Crystal; Space group; Method; Result; expt.
In3ICl2; Cmcm, orthorhombic; HSE06; theoretical bandgap energy 1.66 eV; -
CuSeCl7; P1; r²SCAN; volume per atom 28.5 Å³ per atom; -
Ba2SrHg2; P4/mbm, tetragonal; r²SCAN; "ρ 6.25 g/cm^3; energy above the convex hull of competing phases 32 meV per atom; cohesive energy per atom 1.82 eV atom⁻¹; total DOS at the Fermi energy 0.93 per eV per atom"; -
CrB-type ScSi; Cmcm, orthorhombic; r²SCAN+rVV10; "ρ 3.37 g/cm^3; energy above the convex hull of competing phases -78 meV per atom; cohesive energy per atom 5.41 eV atom⁻¹; total DOS at the Fermi energy 0.48 per eV per atom"; density = 3.363 g/cm³ (X-ray)
LiHg3; P63/mmc, hexagonal; r²SCAN, from the optical spectrum; intraband plasma frequency 6.58 eV; -
ordered BiI0.5Br0.5; C2/m, monoclinic; HSE06; theoretical smallest valence-to-conduction band separation at the same k-point 1.05 eV; BiI0.5Br0.5 (alloy, C2/m): band gap = 0.1 eV (77 K, laser ARPES on cleaved)
Ra2Pd2Tl; Immm, orthorhombic; r²SCAN; net magnetic moment μ 0.00 μB per atom; -
KAs8; P-3m1; r²SCAN; net magnetic moment μ 0.00 μB per atom; -